| Crystal | Space group | System | Functional | Remark | Magnetic moment [μB per atom] | lab value |
|---|---|---|---|---|---|---|
| VNbO4 | P21/c, No. 14 | (010) face, 7.1 Å thick | PBE | - | 0.3 | - |
| CrO2 | - | (001) film, about 7 Å thick, with Se for the outermost O | PBEsol | - | 0.7 | - |
| nickel (Ni) | - | - | revTPSS | doubtful: the cell isn't fully relaxed | 0.6 | saturation moment per atom 0.6 μB (bulk) |
| FeBC | P63mc | (10-10) surface, 7.1 Å film | PBE | doubtful: the cells may differ in a second way, such as a distortion that only some of them made, so their differences needn't come from the stated change | 0.8 | - |
| yttrium chromite (YCrO3) | Pnma, No. 62 | (100) face, 11.2 Å thick | LDA | not the ground state | 0.6 | - |
| AgCrTe2 | R3m | (11-20) surface, 6.2 Å film | LDA | - | 0.8 | - |
| RuFe2 | Fmmm | (100) surface, 7.2 Å film | PBE | - | 1.8 | - |
| Fe3Sn | P63/mmc, No. 194 | - | PBEsol | - | 1.6 | net moment 1.7 μB/atom (at 2 K, by SQUID magnetometry, on a single crystal) |
| MnCoF4 | Cmmm, No. 65 | (100) face, 10.1 Å thick | r²SCANh | not the ground state | 1.3 | - |
| Bh CoPt | P-6m2, No. 187 | (11-20) face, 8.0 Å thick | PBEsol | - | 1.2 | - |
| hcp Gd | P63/mmc | - | RPBE | - | 7.8 | saturation moment per atom 7.55 μB (0 K) |
| PtNi3 | P4/mmm, No. 123 | (110) face, 7.4 Å thick | PBEsol | - | 0.6 | - |
| Ti2CrN3 | Immm, No. 71 | - | PBEsol | - | 0.3 | - |
| Cr4SO3Br4 | - | 2D form | rev-vdW-DF2 | - | 1.0 | - |
| vanadium phosphide (VP) | - | (10-10)-oriented film, t ≈ 8 Å, outermost P atoms replaced with S | PBE | doubtful | 0.4 | - |
| Mn2SiGe | P21, No. 4 | (100) face, 13.9 Å thick | PBE | - | 0.7 | - |